According to PET-OMat-S+D3(BJ) (machine-learned potential), Mg4RbP2As in P4/mmm (+2.4% uniaxial deformation along [100]) has a mean atomic volume of 24.3 Å3/atom. At the r2SCAN+rVV10 level, RuTi in Pnma shows a mean atomic volume of 14.7 Å3/atom. In experiments on RuTi (Pm-3m), the volume is 14.47 Å³/atom (diffraction). At the HSE06 hybrid DFT level, PbGeP2 in I-42d shows a mean atomic volume of 23.8 Å3/atom. According to DFT (PBEsol), HfSrN2 in P4/nmm has a mean atomic volume of 16.5 Å3/atom. According to HISS, TaZrCrMo3 in R3m has a mean atomic volume of 16.5 Å3/atom. At the DFT (PBEsol) level, Pb5Si3 in Amm2 shows a mean atomic volume of 31.7 Å3/atom. According to DFT-LDA, Zn2MgS3 in Immm has a mean atomic volume of 16.1 Å3/atom. According to r2SCAN meta-GGA, Sc2O in P-3m1 has a mean atomic volume of 15.6 Å3/atom. According to HSE06 hybrid DFT, AlPtNiTi in F-43m (at 8 GPa) has a mean atomic volume of 13.3 Å3/atom. At the PET-MAD-S 1.6+D3(BJ) (machine-learned potential) level, CaThIBr5 in P1 shows a mean atomic volume of 37.3 Å3/atom. According to HSE06 hybrid DFT, CuRbCl2 in P4/nmm has a mean atomic volume of 26.4 Å3/atom. At the optB88-vdW level, LaAgAs in P63/mmc shows a mean atomic volume of 24.5 Å3/atom. According to SCAN, NaPN2 in Fd-3m has a mean atomic volume of 12.3 Å3/atom. In experiments on NaPN2 (I-42d), the volume is 10.78 Å³/atom (diffraction). According to DFT-LDA, double perovskite TaAlSr2O6 in Fm-3m (-1.2% uniaxial deformation along [001]) has a mean atomic volume of 11.3 Å3/atom. According to PET-OMat-S (machine-learned potential), CoAl in Pmmn has a mean atomic volume of 12.3 Å3/atom. According to rVV10, TeAsF in P3m1 (remark: doubtful: it relaxed to a cell whose proportions differ from the given one's by over 8%) has a mean atomic volume of 21.6 Å3/atom.